Simulation summary

compound, symmetry, case, method, remark, result, observed
AlTi2C, Cmmm, -, RPA@r2SCAN, -, formation energy from the elements -0.23 eV/atom, -
CaAl2Te4, I422, -, B1WC, -, cell volume per atom 30.4 Å³ per atom, -
Y5Rh2O12, "C2/m, #12", under 16 GPa, HSE06 hybrid DFT, -, maximum atom-resolved spin moment 0.809 Bohr magnetons, -
Ga7P2As4Sb, "R3m, #160", -, DFT (PBEsol), -, cell volume per atom 22.7 Å³ per atom, -
InGaS3, "P6_1, #169", -, DFT (PBEsol), -, conduction-band effective mass 0.21 m_e, -
Mn3FeCo2Ni6, Pmm2, -2% biaxial strain in the (001) plane, PET-OMat-S (machine-learned potential), -, cell volume per atom 11.0 Å³ per atom, -
SrCd3Ga2, P6/mmm, -, r2SCAN meta-GGA, -, density of electronic states g(E) within roughly 0.2 eV on either side of the Fermi level 0.318 states/eV per atom, -
Sr2IrRhZn4, "Amm2, #38", shear strain of +1.12% between the [001] and [100] directions, HSE06 hybrid DFT, -, density of electronic states g(E) within roughly 0.2 eV on either side of the Fermi level 0.430 states/eV per atom; strain energy 0.122 meV per atom; shearing stress 0.167 GPa, -
Ag3Rh3Ir6Al4, Cm, at 4 GPa, HSE06 hybrid DFT, -, calculated bandgap energy 0.00 eV, -
Ag2HgGeSOTe2, P1, "+1% biaxial strain in the (001) plane, other dimensions held", DFT (PBEsol), -, strain energy 1.360 meV per atom; half-trace of the in-plane stress tensor (compression negative) 1.042 GPa, -
CS2, P42/mnm, -, DFT-LDA, without LO-TO splitting, top zone-centre optical mode 1526 1/cm, CS2 (Cmce): highest zone-centre phonon 1530 cm⁻¹ (ATR infrared)
MoW6, "C2/m, #12", -, r2SCAN meta-GGA, -, density of electronic states g(E) within roughly 0.2 eV on either side of the Fermi level 0.418 states/eV per atom, -
Li3PSe4 (lithium tetraselenophosphate), "Pmn2_1, #31", -, DFT (PBEsol), -, cell volume per atom 22.6 Å³ per atom, -
Co2Ag2Rh3, "Cm, #8", constrained to the Co2Ag2Cu3 lattice, HSE06 hybrid DFT, -, density of electronic states g(E) within roughly 0.2 eV on either side of the Fermi level 0.398 states/eV per atom; spin polarization P close to the Fermi level -39.44 %; maximum atom-resolved spin moment 2.346 Bohr magnetons, -
Y3Mn3Zn2N2, R-3m, -, DFT (PBEsol), -, formation energy from the elements -0.36 eV/atom, -
Mn5PtPdNi3, "Amm2, #38", -, PET-OMat-S (machine-learned potential), -, softest optical mode frequency at q = 0 (negative if unstable) 71.13 1/cm, -
InGaAl3Sb5, "R3m, #160", -, DFT (PBEsol), -, cell volume per atom 30.2 Å³ per atom, -
CsCl-type neptunium arsenide, "Pm-3m, #221", -, mBEEF, -, calculated bandgap energy 0.00 eV, -
HfMn2Zn3, "P4/mmm, #123", -, HSE06 hybrid DFT, -, magnetic moment per atom 0.00 Bohr magnetons per atom, -
La3Au2Pb4, C2/m, -, DFT (PBEsol), without LO-TO splitting, top zone-centre optical mode 135 1/cm, -
GaVSe4, Pnc2, -, PBEsol+DMFT, -, largest lasting magnetic moment of any d shell in the paramagnetic regime 0.735 Bohr magnetons; highest instantaneous on-site magnetic moment of the d electrons 2.033 Bohr magnetons; effective mass enhancement 1.524, -
PbCd3S4, "Pm, #6", -, PET-OMat-S (machine-learned potential), -, formation energy from the elements -0.55 eV/atom, -
Pt5Ni, Cmmm, -, DFT (PBEsol), -, reflectivity R(λ = 589 nm) 75.79 %; real refractive index (589 nm) 2.106; real refractive index (193 nm) 1.378; k (193 nm) 1.259, -
Na3TaSe4, "I-42m, #121", -, MACE-MPA-0 (machine-learned potential), -, elastic tensor component C44 6.15 GPa; Poisson's ratio (Voigt–Reuss–Hill average) 0.392; longitudinal sound velocity v_l (polycrystalline) 2.847 km/s; S-wave velocity of the polycrystalline material 1.198 km/s; Θ_D (elastic) 126.1 K, -
Ti3TaC3, "Cmcm, #63", (010) plane strained biaxially by +1.6%, r2SCAN meta-GGA, -, density of electronic states g(E) within roughly 0.4 eV on either side of the Fermi level 0.362 states/eV per atom; strain energy 8.807 meV per atom; half-trace of the in-plane stress tensor (compression negative) 7.260 GPa, -
Nb3Ag, "P4/nmm, #129", -, r2SCAN meta-GGA, -, density of electronic states g(E) within roughly 0.2 eV on either side of the Fermi level 0.792 states/eV per atom, -
HfRh4Zn2Si, "P4/mmm, #123", -, HSE06 hybrid DFT, -, softest optical mode frequency at q = 0 (negative if unstable) 101.7 1/cm, -
CrMnCo4Al2, "R-3m, #166", -, r2SCAN meta-GGA, -, density of electronic states g(E) within roughly 0.2 eV on either side of the Fermi level 0.644 states/eV per atom; spin polarization P close to the Fermi level 85.55 %; maximum atom-resolved spin moment 3.022 Bohr magnetons, -
Pb4H6Cl10Si4, P-1, at 4.5 GPa, HSEsol, -, calculated bandgap energy 2.60 eV, -
Ti2NbMo3, R-3m, -, DFT (PBEsol), -, calculated bandgap energy 0.00 eV, -
TiIrRhCd, "F-43m, #216", -, HSE06 hybrid DFT, -, cell volume per atom 15.2 Å³ per atom, -
VMoP2, "P6_3/mmc, #194", -, r2SCAN meta-GGA, -, a 3.185 Å; lattice parameter c 12.60 Å; ρ 6.268 g/cc; average nearest-neighbor distance ⟨d_NN⟩ 2.407 Å, -